DFT results

BaCl2 in P-62m, -2% uniaxial strain along [0001] by GGA-PBE -> volume 30 Å³ per atom [measured: unstrained BaCl2 (Fm-3m): volume 32.95 Å³/atom (diffraction)]
orthorhombic ordered Sn0.25Si0.75O2 in Immm by SevenNet-0 (machine-learned potential) -> highest zone-centre vibration of the computed cell 916.9 cm⁻¹, energy relative to the Cmmm order 9.687 meV/atom
trigonal Nb3W2Mo in P3m1 by optB88-vdW -> density of states within about 0.2 eV of the Fermi level 0.608 states/eV per atom
monoclinic ordered Si0.5Ge2.5N4 in Pm, +1.5% uniaxial deformation along [001], cell otherwise fixed by HSE06@PBE -> theoretical band gap 3.8 eV
monoclinic ordered W0.125Mo0.875 in P2/m, under biaxial strain of -2.4% in the (100) plane by DFT-LDA -> lattice constant a 2.773 Å, lattice constant b 8.614 Å, lattice constant c 5.051 Å, density 11.95 g/cm³, mean distance to the nearest neighbour 2.645 Å, shortest distance from W to its first shell of neighbours 2.654 Å
zinc blende aluminium nitride by r2SCAN meta-GGA -> mean electronic relative permittivity 4.256 [measured: electronic permittivity 4.2 (zinc blende)]
cubic B4SbP3 in P-43m by GGA-PBEsol -> volume 13 Å³ per atom
L12 TaIr3, under biaxial strain of +2.25% in the (001) plane by DFT-LDA -> density of states within about 0.2 eV of the Fermi level 0.409 states/eV per atom, mean Fermi velocity 5.761 10⁵ m/s
ordered ReS1.5Se0.5, nanosheet by WC -> density of states within about 0.2 eV of the Fermi level 0.250 states/eV per atom
trigonal CdZn5S5Se in P3m1, under biaxial strain of +2% in the (11-20) plane by GGA-PBE -> theoretical smallest direct gap 0.981 eV
orthorhombic hafnium(IV) oxide (HfO2) in Pca2_1, under biaxial strain of +3% in the (001) plane by GGA-PBEsol -> mean electron effective mass 1.78 electron masses
trigonal elemental selenium by r2SCAN meta-GGA -> bulk modulus 15 GPa [measured: bulk modulus 14.9 GPa (single crystal, high-pressure single-crystal X-ray diffraction)]
cubic Cu2AuSn in F-43m by r2SCAN meta-GGA -> density of states within about 0.2 eV of the Fermi level 0.220 states/eV per atom, mean Fermi velocity 12.01 10⁵ m/s
cubic CoCuAl in F-43m, under biaxial strain of +1.5% in the (111) plane by DFT-LDA -> density of states within about 0.2 eV of the Fermi level 1.022 states/eV per atom, mean Fermi velocity 2.588 10⁵ m/s, spin polarisation near the Fermi level -39.13 %, largest spin moment on one atom 0.593 μB
BaCaHf2O6 in P4/mmm by BLYP (remark: doubtful) -> hole mass (harmonic mean over directions) 1.319 m_e
tetragonal Al2NP in P-4m2, under biaxial strain of +2.4% in the (110) plane by r2SCAN meta-GGA -> theoretical band gap 0.0 eV
shandite-type Rh3Pb2Se2 by MACE-MPA-0 (machine-learned potential) -> volume 21 Å³ per atom
monoclinic K3GaTe3 in P2_1/c by GGA-PBE -> volume 40 Å³ per atom
tetragonal ordered Hf0.5Zr0.5O2 in P-4m2, (001) plane strained biaxially by +3%, remaining dimensions unchanged by PET-OMat-S (machine-learned potential) -> energy relative to the unstrained cell 34.29 meV/atom, mean in-plane stress, positive in tension 14.95 GPa
tetragonal bismuth orthotantalate (BiTaO4) in I4_1/amd, -3% uniaxial deformation along [001], cell otherwise fixed by PET-OMAD-S+D3(BJ) (machine-learned potential) -> energy relative to the unstrained cell 11.42 meV/atom, uniaxial stress, positive in tension -8.275 GPa
monoclinic ordered Al2Se1.5Te1.5 in P2/m by HSE06 hybrid DFT -> theoretical band gap 0.0 eV
omega-phase titanium by PET-OMAD-S (machine-learned potential) -> elastic Debye temperature 426.7 K [measured: Ti (α, A3, P63/mmc): Debye temperature 415 K]
rhombohedral PbFe2SnO6 in R3, -2.4% strain applied along the [0001] axis by GGA-PBEsol -> mean transverse strain 0.571 %
β-indium(II) selenide, at p = 1.5 GPa by DFT-LDA -> theoretical smallest direct gap 0.275 eV [measured: InSe (P63/mmc) at ambient pressure: band gap 1.27 eV (300 K, optical absorption)]
tetragonal BaCa2PbO in P4/mmm, (100) plane strained biaxially by +1%, remaining dimensions unchanged by GGA-PBE (remark: without LO-TO splitting) -> highest zone-center phonon frequency 267 cm⁻¹
hexagonal GaBNAs in P-6m2, +2% strain applied along the [11-20] axis by PET-OMAD-S+D3(BJ) (machine-learned potential) -> energy relative to the unstrained cell 6.161 meV/atom, uniaxial stress, positive in tension 6.287 GPa
cubic ordered AlSb0.25As0.75 in P-43m, under biaxial strain of +1.5% in the (001) plane by GGA-PBE -> lowest optical phonon at the zone centre (negative if imaginary) 83.75 cm⁻¹
hexagonal BaAgAs in P6_3/mmc by PBE+D4 -> volume 28 Å³ per atom [measured: volume 27.32 Å³/atom (diffraction)]
trigonal GeVCSn in P3m1 by GGA-PBEsol -> density 5.867 g/cm³, mean distance to the nearest neighbour 2.229 Å, lattice constant a 3.452 Å, lattice constant c 13.95 Å
monoclinic Ni5Au2 in C2/m, (001) plane strained biaxially by -3%, remaining dimensions unchanged by EAM (force field) -> energy relative to the unstrained cell 25.06 meV/atom, mean in-plane stress, positive in tension -11.81 GPa
Mn4AsP3 in P-6m2 by MACE-MPA-0 (machine-learned potential) (remark: doubtful: it relaxed to a cell whose proportions differ from the given one's by over 8%) -> elastic constant C44 144.3 GPa, Poisson's ratio (Hill average) 0.199, longitudinal speed of sound in a polycrystal 4.709 km/s, transverse speed of sound in a polycrystal 2.887 km/s, elastic Debye temperature 408.1 K
cubic barium metatitanate in Pm-3m by GGA-PBEsol -> volume 13 Å³ per atom [measured: volume 13.14 Å³/atom (298 K, diffraction)]